Computed values

r²SCAN gives In_Cd in francium cadmium chloride FrCdCl3 (Pm-3m, #221) (1 in 8) an a of 5.302 Å, a mean distance between the dopant and its 6 nearest neighbours of 2.641 Å and a relative variation of the volume per atom of 0.983 %.

HSE gives the lanthanum niobium oxide La2NbO5 (I4/m, #87) an a of 8.964 Å and a lattice parameter c of 6.177 Å.

r²SCAN gives the nickel platinum oxide NiPtO3 (R-3, #148) (remark: not the ground state) an a of 5.152 Å, a lattice parameter c of 13.70 Å, a ρ of 9.549 g/cm³, a mean nearest-neighbour distance of 1.994 Å and a shortest nearest-neighbor distance of 1.988 Å.

HSE06+D3 gives alpha-ZrI2 (P21/m) an a of 6.842 Å, a lattice parameter b of 3.718 Å, a lattice parameter c of 15.35 Å, a ρ of 5.895 g/cm³, a mean nearest-neighbour distance of 2.914 Å and an interaxial angle β in the conventional cell of 95.34 degrees. In the lab, it shows a = 6.821, b = 3.741, c = 14.937 Å (X-ray diffraction, on the paper's own axes).

r²SCAN gives Ir_Pt (next to 3 Pt and 3 Te) in mitrofanovite Pt3Te4 (16.7% Ir) an a of 4.001 Å, a lattice parameter c of 37.11 Å, a mean distance between the dopant and its 6 nearest neighbours of 2.668 Å and a relative variation of the volume per atom of 0.167 %.

GGA-PBEsol predicts that Mo substituting for Ti (site 1 of 2) in HfTi5Nb2N8 (I4/mmm) (1 in 10) has an a of 6.083 Å, a lattice parameter c of 8.592 Å, a mean distance between the dopant and its 6 nearest neighbours of 2.195 Å and a relative variation of the volume per atom of 0.255 %.

r²SCAN gives PdNiGa (P4/nmm) an a of 3.533 Å and a lattice parameter c of 6.423 Å.

r²SCAN gives Ga_Al in scandium aluminum silicide ScAl2Si (P4/mmm, #123) (1 in 16) an a of 3.935 Å, a lattice parameter c of 4.264 Å, a mean distance between the dopant and its 12 nearest neighbours of 2.892 Å and a relative variation of the volume per atom of 0.073 %.

HSE predicts that Ge_Cd in orthorhombic dicadmium stannate (6.25% Ge) has an a of 5.612 Å, a lattice parameter b of 9.924 Å, a lattice parameter c of 3.195 Å, a mean distance between the dopant and its 6 nearest neighbours of 2.404 Å and a relative variation of the volume per atom of 0.366 %.

r²SCAN predicts that Si_Al (4-fold site) in intermetallic Ba4CaInAl5 (P-6m2, #187) (1 in 20) has an a of 6.034 Å, a lattice parameter c of 10.91 Å, a mean distance between the dopant and its 4 nearest neighbours of 2.616 Å and a relative variation of the volume per atom of -0.004 %.

GGA-PBEsol gives Cu_Co (site 3 of 3) in intermetallic Co5Pd (P4/mmm, #123) (20% Cu) an a of 2.578 Å, a lattice parameter c of 10.25 Å, a mean distance between the dopant and its 12 nearest neighbours of 2.523 Å and a relative variation of the volume per atom of 1.371 %.

GGA-PBEsol gives intermetallic V3Mn2Co (P4/mmm, #123) an a of 2.847 Å, a lattice parameter c of 8.497 Å, a ρ of 7.752 g/cm³, a mean nearest-neighbour distance of 2.449 Å and a shortest nearest-neighbor distance of 2.437 Å.

r2SCAN+D3(BJ) gives Nb_Ta in hafnium tantalum selenide HfTaSe (P4/nmm, #129) (1 in 8) an a of 3.479 Å, a lattice parameter c of 9.787 Å, a mean distance between the dopant and its 14 nearest neighbours of 3.104 Å and a relative variation of the volume per atom of 0.112 %.

r²SCAN gives intermetallic IrRhNi2Al4 (R-3m, #166) an a of 4.156 Å, a lattice parameter c of 20.36 Å, a ρ of 8.513 g/cm³, a mean nearest-neighbour distance of 2.541 Å and a shortest nearest-neighbor distance of 2.537 Å.

r²SCAN predicts that In_Pd in intermetallic Y3Pd2Al7 (R-3m, #166) (1 in 8) has an a of 5.506 Å, a lattice parameter c of 26.05 Å, a mean distance between the dopant and its 6 nearest neighbours of 2.757 Å and a relative variation of the volume per atom of 0.968 %.

GGA-PBEsol gives Cd_Mg in intermetallic Mg2Fe3Sn (R-3m, #166) (1 in 8) an a of 5.024 Å, a lattice parameter c of 12.73 Å, a mean distance between the dopant and its 16 nearest neighbours of 3.020 Å and a relative variation of the volume per atom of 0.154 %.

r²SCAN predicts that intermetallic PdAg3 (Pmmn, #59) has an a of 4.703 Å, a lattice parameter b of 5.760 Å and a lattice parameter c of 4.909 Å.

r²SCAN predicts that Rh_In in antiperovskite Ti3InN (1 in 8) has an a of 4.173 Å, a mean distance between the dopant and its 12 nearest neighbours of 2.879 Å and a relative variation of the volume per atom of -0.603 %.

r²SCAN gives S substituting for Te in Sc4As3Te (Cmmm) (1 in 4) an a of 7.840 Å, a lattice parameter b of 11.08 Å, a lattice parameter c of 3.909 Å, a mean distance between the dopant and its 6 nearest neighbours of 2.733 Å and a relative variation of the volume per atom of -2.117 %.

r²SCAN predicts that Br substituting for O (site 1 of 4) in SrAl4O7 (C2/c) (1 in 28) has an a of 13.21 Å, a lattice parameter b of 9.140 Å, a lattice parameter c of 5.600 Å, a mean distance between the dopant and its 2 nearest neighbours of 2.579 Å and a relative variation of the volume per atom of 3.856 %.

GGA-PBEsol predicts that Sn2GeSiO8 (C2) has an a of 7.033 Å, a lattice parameter b of 7.024 Å, a lattice parameter c of 7.670 Å, a ρ of 4.086 g/cm³, a mean nearest-neighbour distance of 1.741 Å and an interaxial angle β in the conventional cell of 90.37 degrees.

r²SCAN predicts that Cl substituting for Se (next to 1 In and 3 Zn) in Zn3InAlSe6 (R3) (1 in 18) has an a of 6.929 Å, a lattice parameter c of 19.84 Å, a mean distance between the dopant and its 4 nearest neighbours of 2.718 Å and a relative variation of the volume per atom of 0.785 %.

r²SCAN gives Cs5AgO2Te (P4/mmm, #123) an a of 5.970 Å and a lattice parameter c of 9.906 Å.

GGA-PBEsol gives Sn4GeSi3 (R3m, #160) an a of 4.210 Å and a lattice parameter c of 42.40 Å.

r²SCAN predicts that In_Ga in Heusler MnRu2Ga (Fm-3m, #225) (1 in 8) (remark: not the ground state) has an a of 5.994 Å, a mean distance between the dopant and its 8 nearest neighbours of 2.672 Å and a relative variation of the volume per atom of 1.634 %.

r²SCAN predicts that Ag_Cu in intermetallic Pd5AuCu2 (I4/mmm, #139) (1 in 8) has an a of 5.472 Å, a lattice parameter c of 7.818 Å, a mean distance between the dopant and its 12 nearest neighbours of 2.788 Å and a relative variation of the volume per atom of 1.149 %.

r²SCAN predicts that Mo_Cd in stannite-type Cu2CdGeTe4 (1 in 5) has an a of 6.148 Å, a lattice parameter c of 12.08 Å, a mean distance between the dopant and its 4 nearest neighbours of 2.629 Å and a relative variation of the volume per atom of -0.336 %.

r²SCAN predicts that Nb substituting for W in CaWO4 (C2/c) (1 in 4) has an a of 7.447 Å, a lattice parameter b of 11.28 Å, a lattice parameter c of 5.267 Å, a mean distance between the dopant and its 4 nearest neighbours of 1.866 Å and a relative variation of the volume per atom of -0.377 %.

HSE gives Ag_Pd in lanthanum palladium oxide La2Pd2O5 (P42/m, #84) (1 in 8) an a of 6.701 Å, a lattice parameter c of 5.636 Å, a mean distance between the dopant and its 4 nearest neighbours of 2.153 Å and a relative variation of the volume per atom of 0.733 %.

GGA-PBEsol gives GdVO4 (I41/amd) an a of 7.190 Å and a lattice parameter c of 6.300 Å. In experiments on it, a = 7.199, c = 6.335 Å (powder).

r²SCAN predicts that Cd_Zn (12-fold site) in barium zinc silicide BaZn6Si2 (P4/mmm, #123) (1 in 24) has an a of 4.182 Å, a lattice parameter c of 9.334 Å, a mean distance between the dopant and its 12 nearest neighbours of 2.884 Å and a relative variation of the volume per atom of 0.984 %.

r²SCAN gives Y_Th in thorium tin iodide ThSnI6 (P-31c, #163) (1 in 4) an a of 7.619 Å, a lattice parameter c of 14.06 Å, a mean distance between the dopant and its 6 nearest neighbours of 3.040 Å and a relative variation of the volume per atom of -2.464 %.